Calculated properties

r2SCAN meta-GGA predicts that Br3 Cd3 Sb1 (No. 6) has a cell volume per atom of 36.4 Å^3/atom.

r²SCAN+D3(BJ) gives C₂H₆Zn (No. 14) a cell volume per atom of 9.3 Å^3/atom. In the lab, it shows a volume of 10.61 Å³/atom (150 K, diffraction).

HSE06 hybrid DFT gives LiSc2NbO6 (R3) a cell volume per atom of 11.6 Å^3/atom.

r²SCAN+D3(BJ) gives As6 B1 Ga2 Sb3 (No. 156) a cell volume per atom of 25.9 Å^3/atom.